When VPbS$_{3}$ (#221) is calculated with PBE, the volume is 20.5 Å³ per atom.
When HfGe2SiO8 (Pmmm) (+1% uniaxial strain along [001]) is calculated with LDA, the hole mass (harmonic mean over directions) is 1.821 m_e.
We ran MACE-MPA-0 (machine-learned potential) on NbAlN$_{2}$ (#166) and found that its shear modulus (Hill average) is 152.6 GPa, its Young's modulus (Hill average) is 383.9 GPa, its elastic constant C11 is 461.3 GPa, its elastic constant C12 is 194.4 GPa, its elastic constant C13 is 125.7 GPa and its elastic constant C33 is 565.4 GPa.
Measurements on V (Im-3m) find a plasma energy of 5.29 eV (from infrared Drude fit, optical). When body-centered cubic vanadium metal is calculated with LDA, the density of states within about 0.2 eV of the Fermi level is 1.776 states/eV per atom, the mean Fermi velocity is 3.952 10⁵ m/s, the Drude plasma energy (mean over directions) is 8.170 eV and the resistivity times mean free path, ρλ (mean over directions) is 3.469 10⁻¹⁶ Ω m².
When Ag4AsF (R-3m) is calculated with PBEsol, the lattice constant a is 4.753 Å, the lattice constant c is 15.29 Å, the density is 8.753 g/cm³, the mean distance to the nearest neighbour is 2.460 Å, the shortest distance from As to its first shell of neighbours is 2.603 Å and the longest distance from As to its first shell of neighbours is 2.754 Å.
When MoTaS$_{2}$Se$_{2}$ (#187) is calculated with rev-vdW-DF2, the bulk modulus is 54 GPa.
We ran HSE06@PBE on ordered Sn$_{0.5}$Si$_{0.5}$O$_{2}$ (#216) and found that its calculated band gap is 4.69 eV.
We ran r2SCAN+rVV10 on zirconium(IV) selenide (#164) and found that its lowest optical phonon at the zone centre (negative if imaginary) is 115.9 cm⁻¹.
When NbVO4 (I41md) (-4.5% uniaxial strain along [001]) is calculated with PBEsol, the volume is 10.6 Å³ per atom.
Experiment gives BaSrTi2O6 (alloy, Pm-3m) a smallest direct gap of 3.96 eV (film, optical transmittance). We ran PBE on BaSrTi2O6 (Amm2) (+3% biaxial strain in the (001) plane, other dimensions held) and found that its calculated smallest direct gap is 2.078 eV.
We ran HSE06@PBE on NaLiNb2O6 (R3) (-1.2% biaxial strain in the (0001) plane) and found that its calculated band gap is 5.11 eV.
When TaNb2V3N6 (Pm) (-2% uniaxial strain along [010]) is calculated with PBEsol, the longest distance from Nb to its first shell of neighbours is 2.233 Å and the mean transverse strain is 0.443 %.